PBE gives Ti₄Al₂CN (P3̄m1) (+2.25% biaxial strain in the (0001) plane) an out-of-plane strain ε⊥ for the (0001) orientation of -1.327 %.
PET-MAD-S 1.6 (machine-learned potential) predicts that ZrTa₃Si₄ (Pm) (remark: without LO-TO splitting) has a top zone-centre optical mode of 462 1/cm.
PBEsol gives Sc₂CoZn₄Pb₄ (Pmm2) (remark: doubtful: it includes the strain energy of another functional's geometry) an E_f of -0.07 eV/atom.
PBEsol predicts that PbSiGe2 (P-4m2) (+0.5% biaxial strain in the (001) plane) has a density of electronic states g(E) within roughly 0.2 eV on either side of the Fermi level of 0.088 states/eV per atom, a strain energy Es of 0.342 meV/atom and a ⟨σ∥⟩ (tension positive) of 0.449 GPa.
HSE06 predicts that a nanosheet of As₂Te₃ (+0.75% uniaxial strain along a shortest lattice vector) has a calculated minimum vertical band gap of 1.221 eV.
In the lab, unstrained CuInO2 (3-layer polytype, R-3m) shows a highest zone-centre phonon of 678 cm⁻¹ (powder, Raman). PET-OMAD-S (machine-learned potential) gives 2H-CuInO₂ (+1.2% shear strain between [11-20] and [0001]) (remark: without LO-TO splitting) a top zone-centre optical mode of 706 1/cm.
rev-vdW-DF2 gives lacunar spinel Mo₄AlS₈ (F4̄3m) a net magnetization of 0.06 Bohr magnetons per atom.
MACE-MPA-0 (machine-learned potential) gives CoPtAl₂ (Fm3̄m) a lowest optical-branch frequency at the BZ center (negative for an imaginary mode) of 144.2 1/cm.